PtCo3SiGe3 (space group Pm) by SevenNet-l3i5 (machine-learned potential) -> bulk modulus 157 GPa
Ge2NbZrO6 (space group P4/mmm) by PBEsol -> density of states at the Fermi level 0.400 states/eV per atom
KInP₂S₇ (space group C2), -3% biaxial strain in the (010) plane by PBEsol -> volume 24 Å³ per atom; vs experiment: unstrained KInP2S7 (C2): volume 24.74 Å³/atom (diffraction)
WS3 (space group Pm-3m), -2.4% biaxial strain in the (111) plane by r2SCAN -> lattice constant a 4.638 Å, density 4.670 g/cm³, mean distance to the nearest neighbour 2.319 Å, shortest distance from W to its first shell of neighbours 2.319 Å, longest distance from W to its first shell of neighbours 2.319 Å, strain normal to the (111) plane 2.885 %
tungsten chromium antimonide WCrSb₂ (space group P6̄m2) by MACE-MPA-0 (machine-learned potential) (remark: not the ground state; doubtful: it relaxed to a cell whose proportions differ from the given one's by over 8%) -> formation energy 0.5 eV per atom
cadmium cobalt oxide CdCoO₂ (space group P4/mmm) by SCAN (remark: not the ground state) -> magnetic moment 0.8 μB per atom
SnSi5C6 (space group R3), -2.25% uniaxial strain along [1-100] by PBE -> lattice constant a 5.418 Å, lattice constant c 15.67 Å, density 4.085 g/cm³, mean distance to the nearest neighbour 1.904 Å, shortest distance from Si to its first shell of neighbours 1.857 Å, longest distance from Si to its first shell of neighbours 1.979 Å
lanthanum yttrium aluminum oxide LaYAl₂O₆ (space group I4̄2m), at 4 GPa by PBEsol -> calculated band gap 3.6 eV
InFeNAs (space group P3m1) by PBEsol (remark: without LO-TO splitting) -> highest zone-center phonon 642 cm⁻¹
sodium silver aluminum oxide Na₂AgAl₃O₆ (space group C2/c) by r2SCANh -> calculated band gap 3.6 eV
BeSiN₂ (beryllium silicon nitride) (space group P6̄m2) by MACE-MPA-0 (machine-learned potential) (remark: doubtful: it includes the strain energy of another functional's geometry) -> formation energy -0.3 eV per atom
intermetallic Fe₂Pt₂PdNi (space group Cm), +2.4% uniaxial strain along [100] by LDA -> lattice constant a 8.357 Å, lattice constant b 3.718 Å, lattice constant c 5.221 Å, density 14.29 g/cm³, mean distance to the nearest neighbour 2.591 Å, shortest distance from Pt to its first shell of neighbours 2.586 Å
ordered GaAs₀.₅Sb₀.₅ (space group P4̄m2) by PBEsol -> lattice constant a 4.183 Å, lattice constant c 11.76 Å, density 5.425 g/cm³, mean distance to the nearest neighbour 2.543 Å, shortest distance from Ga to its first shell of neighbours 2.499 Å, longest distance from Ga to its first shell of neighbours 2.616 Å
ordered Si₀.₂₅Ge₀.₇₅ (space group Cm) by PBEsol -> density 4.604 g/cm³, mean distance to the nearest neighbour 2.418 Å, lattice constant a 13.17 Å, lattice constant b 3.975 Å, lattice constant c 11.24 Å, β of the conventional cell 115.2 °
gallium aluminum nitride Ga₂AlN₃ (space group P3m1), +6.75% shear strain between [1-100] and [0001] by WC -> calculated smallest direct gap 2.014 eV; vs experiment: Ga2AlN3 (alloy, P63mc): band gap 4.09 eV (film, photoluminescence peak)
CoCu (space group P-6m2), -1.6% uniaxial strain along [11-20] by PBE -> magnetic moment 0.8 μB per atom
rubidium thallium bromide RbTlBr₄ (space group P2₁/c) by PET-OMat-S (machine-learned potential) -> bulk modulus 12 GPa
barium scandium ruthenium oxide Ba₂ScRuO₆ (space group Fm3̄m) by PBEsol -> volume 13 Å³ per atom
intermetallic NiCu₃ (space group R3̄m), +2% biaxial strain in the (0001) plane by LDA -> volume 11 Å³ per atom
ordered Ge₀.₂₅Si₀.₇₅O₂ (space group C2/m), +3% biaxial strain in the (100) plane, other dimensions held by PET-MAD-S 1.6 (machine-learned potential) -> energy relative to the unstrained cell 31.37 meV/atom, mean in-plane stress, positive in tension 19.29 GPa
calcium silver arsenide CaAgAs (space group P6̄2m), -0.8% biaxial strain in the (0001) plane by PET-MAD-S 1.6 (machine-learned potential) (remark: without LO-TO splitting) -> highest zone-center phonon 243 cm⁻¹
Cd₅SSe₂Te₂ (space group Imm2) by PBEsol -> formation energy -0.5 eV per atom
intermetallic Ag₂NiAl (space group P3m1), at 2.5 GPa by rev-vdW-DF2 -> density of states within about 0.2 eV of the Fermi level 0.487 states/eV per atom
ordered Sn₀.₂₅Si₀.₇₅C (space group Cm) by PBE -> hole mass (harmonic mean over directions) 0.673 m_e
Sr2HfZrO6 (space group P4/mmm) by AM05 (remark: doubtful) -> hole mass (harmonic mean over directions) 1.237 m_e
ordered In₀.₇₅Ga₀.₂₅P (space group Amm2), +1.5% biaxial strain in the (001) plane, other dimensions held by GLLB-SC -> hole mass (harmonic mean over directions) 0.185 m_e
ordered Sn₀.₂₅Si₀.₂₅Ge₀.₅ (space group P3m1) by PBE -> lattice constant a 4.180 Å, lattice constant c 20.50 Å, density 4.691 g/cm³, mean distance to the nearest neighbour 2.504 Å, shortest distance from Sn to its first shell of neighbours 2.610 Å, longest distance from Sn to its first shell of neighbours 2.685 Å
indium scandium oxide InScO₃ (space group P3m1) by HSE06 -> calculated band gap 3.6 eV
Cd2SSe (space group P3m1) by PBE -> volume 28 Å³ per atom
Ga₂AlNAs₂ (space group P3m1) by r2SCAN -> density 4.976 g/cm³, mean distance to the nearest neighbour 2.198 Å, lattice constant a 3.713 Å, lattice constant c 9.231 Å, mean distance from the N site to its 4 nearest neighbours 2.135 Å
ordered AlSb₀.₅As₀.₅ (space group P4̄m2), at 4 GPa by HSE06 -> calculated smallest direct gap 1.309 eV
Ga₂BiSbSe₃Te₃, 2D sheet by r2SCAN (remark: doubtful) -> electron affinity 4.6 eV